First-principles data

r2SCAN run on L21 TiCu2Al finished: length of lattice vector a = 5.980 Å, density ρ = 6.271 g/cc, mean nearest-neighbour (NN) spacing = 2.590 Å, shortest Cu nearest-neighbour distance = 2.590 Å, longest Cu–X distance (X = first-shell neighbor) = 2.590 Å [experiment: a = 6.024 Å]
PBEsol run on rhombohedral PbLa2SnO6 (R3, #146) finished: static dielectric constant = 22
LDA run on tetragonal Sr3STe2 (I4/mmm, #139) finished: formation energy from the elements = -2.0 eV per atom
G0W0+BSE run on Cs2LiAlCl6 (Fm-3m) finished: binding energy Eb of the lowest-energy direct exciton = 0.853 eV, n at 589 nm including e–h interaction = 1.761
HSE06 run on tetragonal CdZn4Te4S (I-4, #82) (remark: without LO-TO splitting) finished: ω_max(Γ) = 274 cm⁻¹
MACE-MPA-0 (machine-learned potential) run on Co2RhAl3 (P4/mmm) finished: volume per atom = 12 Å3/atom
r2SCAN run on orthorhombic AuGaTeSe (I212121, #24) finished: formation energy from the elements = -0.3 eV per atom
optB88-vdW run on Ba2TeSe2S (P1) (remark: doubtful: the k-mesh, or the interpolation on it, may be too coarse) finished: mixing energy relative to Ba2Se3S and Ba2Te3S in the P1 structure = -2.247 meV per atom
HLE16 run on cubic Fr2TlInI6 (Fm-3m, #225) finished: me* = 0.36 m₀
PBEsol run on monoclinic ordered MgSe0.75Te0.25 (Cm, #8) finished: mean electronic dielectric constant ε∞ = 5.030, isotropically averaged refractive index n(λ → ∞) = 2.243
vdW-DF3-opt2 run on BeCd3Te3S (Cm), on the lattice of BeZn3Te3S finished: calculated smallest valence-to-conduction band gap at the same k-point = 1.301 eV
PBEsol run on Pd2AgAl (P4/mmm) finished: elastic stiffness constant C13 = 138.9 GPa, elastic stiffness constant C33 = 192.6 GPa, elastic stiffness constant C44 = 80.68 GPa, direction-averaged ωp = 6.813 eV, in-plane Drude plasma frequency = 6.206 eV, c-axis unscreened plasma energy = 7.888 eV